Computed values

Q: What does r2SCAN give for cubic perovskite CaVO3 (at 12 GPa)?
A: The electronic density of states near the Fermi level (within about 0.2 eV) is 0.291 states/eV per atom and the spin polarization P close to the Fermi level is 31.72 %.

As measured, unstrained MnSi (B20, P213) has an ordered moment of 0.4 μB (for Mn, approximate, low-temperature helical phase).
Q: What does LDA give for B20 MnSi (biaxially strained by -0.75% in the (001) plane)?
A: The electronic density of states near the Fermi level (within about 0.2 eV) is 0.918 states/eV per atom, the spin polarization P close to the Fermi level is -10.50 % and the largest on-site spin moment is 0.698 Bohr magnetons.

Q: What does PW91 give for VNbCN in No. 156 (biaxially strained by -1.5% in the (11-20) plane)?
A: The electronic density of states near the Fermi level (within about 0.2 eV) is 0.531 states/eV per atom and the mean carrier speed at the Fermi energy is 3.509 10⁵ m/s.

Experimentally, FeAl (Pm-3m) has an ordered moment of 0 μB (for Fe).
Task: estimate the PBE result for CsCl-type FeAl.
Answer: electronic density of states near the Fermi level (within about 0.2 eV) 1.100 states/eV per atom, mean carrier speed at the Fermi energy 3.067 10⁵ m/s, spin polarization P close to the Fermi level -78.00 % and largest on-site spin moment 0.816 Bohr magnetons

Q: What does PBE give for WMoSiN in No. 160 (at 1.5 GPa)?
A: The electronic density of states near the Fermi level (within about 0.2 eV) is 0.592 states/eV per atom and the mean carrier speed at the Fermi energy is 3.919 10⁵ m/s.

Task: estimate the r2SCAN+D3(BJ) result for NaSn2As2 in No. 166 ((0001) plane strained biaxially by +1%, remaining dimensions unchanged).
Answer: electronic density of states near the Fermi level (within about 0.2 eV) 0.306 states/eV per atom

Experimentally, Co (cubic close-packed (fcc), nanocrystalline, Fm-3m) has an ordered moment of 1.8 μB (film, 21.6 nm, for Co, 300 K, SQUID magnetometry).
Task: estimate the r2SCAN result for Co in Fm-3m (+2.4% biaxial strain in the (001) plane, other dimensions held).
Answer: electronic density of states near the Fermi level (within about 0.2 eV) 0.665 states/eV per atom, mean carrier speed at the Fermi energy 5.240 10⁵ m/s, spin polarization P close to the Fermi level -60.78 %, largest on-site spin moment 1.935 Bohr magnetons, E_strain 16.32 meV/atom and mean in-plane stress σ∥ (positive = tensile) 9.774 GPa

Task: estimate the PBE+D3(BJ) result for InNbS4 in No. 187 (under uniaxial strain of +2% in the [11-20] direction).
Answer: electronic density of states near the Fermi level (within about 0.2 eV) 1.008 states/eV per atom, E_strain 1.673 meV/atom and stress along the uniaxial loading direction (positive for tension) 1.341 GPa

Q: What does PW91 give for GaBNAs in P3m1 (on the lattice of AlBNAs)?
A: The electronic density of states near the Fermi level (within about 0.2 eV) is 0.209 states/eV per atom.

Q: What does PBE give for SbTe4 in P4/mcc (remark: doubtful)?
A: The electronic density of states near the Fermi level (within about 0.2 eV) is 0.343 states/eV per atom.

Q: What does PBEsol give for RuBiFe2O6 in R3 (at 3 GPa)?
A: The electronic density of states near the Fermi level (within about 0.2 eV) is 0.549 states/eV per atom, the spin polarization P close to the Fermi level is -83.96 % and the largest on-site spin moment is 3.591 Bohr magnetons.

Q: What does rev-vdW-DF2 give for a 2D form of BaSnSe2Te?
A: The electronic density of states near the Fermi level (within about 0.2 eV) is 1.226 states/eV per atom.

Task: estimate the PBEsol result for W2V3C5 in No. 119 (same cell size and shape as W2Si3C5).
Answer: electronic density of states near the Fermi level (within about 0.2 eV) 0.597 states/eV per atom

Task: estimate the revTPSS result for Mg3Cu3As4 in No. 215.
Answer: electronic density of states near the Fermi level (within about 0.2 eV) 0.486 states/eV per atom

Task: estimate the optB88-vdW result for B20 NiSi in P213 (-1.2% uniaxial strain along [001]).
Answer: electronic density of states near the Fermi level (within about 0.2 eV) 0.324 states/eV per atom

Q: What does PBE+D3(BJ) give for 1T'-TaTe2 in No. 12 (under uniaxial strain of -4.5% in the [100] direction)?
A: The electronic density of states near the Fermi level (within about 0.2 eV) is 0.348 states/eV per atom, the E_strain is 11.80 meV/atom and the stress along the uniaxial loading direction (positive for tension) is -3.574 GPa.